crystal	symmetry	case	method	remark	result	experiment
MgZn2Se3	P3m1, #156	-	LDA	-	hole effective mass (harmonic mean over directions) 0.255 m0; G_Hill 24.27 GPa; Young's modulus E in the Hill approximation 64.37 GPa; c11 102.2 GPa; c12 45.81 GPa	-
CoPtNi	Imm2, #44	ε_biax = -1% in the (001) plane	PBE	-	magnetic moment 1.0 μB/atom	-
W2Ag	P-3m1, #164	-	rSCAN	-	computed band-gap energy 0.0 eV	-
WO3	Pm-3m	-	GW (G0W0 from PBE)	-	computed band-gap energy 1.1 eV	WO3 (phase not stated): band gap = 2.8 eV (indirect, approximate)
Zr2CrB2	P4/mbm, #127	ε_biax = +2% in the (001) plane	PBE	not the ground state	ε⊥ (normal to the (001) plane) -1.214 %	-
Mn2AlB2 MAB phase	-	opposite spins on successive (100) layers	PBE	-	volume 9 Å³/atom	Mn2AlB2 (Cmmm): volume = 9.35 Å³/atom (diffraction)
CuAu-ordered Ga2AsP	P-4m2, #115	-	HSE06	-	computed Eg^dir 1.812 eV	GaP0.5As0.5 (alloy, F-43m): smallest direct gap = 2.04 eV (polycrystal, 1e+17 carriers per cm³, 300 K, electroreflectance)
anatase HfO2	I41/amd	-	PBEsol	-	ΔHf -3.5 eV atom⁻¹	HfO2 (phase not stated): formation enthalpy = -266 kcal/mol (298 K)
HfTaAlC	P-3m1, #164	-	r2SCAN	-	volume 15 Å³/atom	-
CdI2-type HfSe2	-	ε_biax = +3% in the (0001) plane	PW91	-	computed Eg^dir 1.136 eV	unstrained HfSe2 (1T, P-3m1): smallest direct gap = 2.02 eV (reflectivity)
Sn5S4Se	I4/mmm, #139	-	WC	doubtful: it includes the strain energy of another functional's geometry	ΔHf -0.5 eV atom⁻¹	-
Sc2InN3	I4/mmm, #139	-1.5% biaxial strain in (001), no Poisson relaxation	PET-MAD-S 1.6 (machine-learned potential)	-	min. optical phonon freq. at Γ (imag. as negative) 149.6 cm^-1	-
Nb3V3Sn2	R32	-	LDA	-	volume 16 Å³/atom	-
In2PAs	P-4m2	+4.5% uniaxial strain along [001], other dimensions held	HSE06	-	computed band-gap energy 0.6 eV	-
Rb6ClBr5	C2/m, #12	ε_biax = -1% in the (100) plane	r2SCAN	-	conduction-band effective mass 0.34 m0	-
Ba2ZrTiO6	Amm2, #38	ε_biax = -1.5% in the (001) plane	HSE06	-	computed band-gap energy 4.3 eV	unstrained Ba2ZrTiO6 (alloy, Pm-3m): band gap = 3.3 eV (diffuse reflectance)